Computed values

| Compound | Space group | Method | Computed band-gap energy [eV] | expt. |
|---|---|---|---|---|
| yttrium niobium oxide (YNbO$_4$) | P$\bar{4}$m2 | evGW0@r2SCAN | 3.05 | YNbO4 (monoclinic fergusonite, C2/c): band gap = 4.55 eV (powder, UV-vis diffuse reflectance) |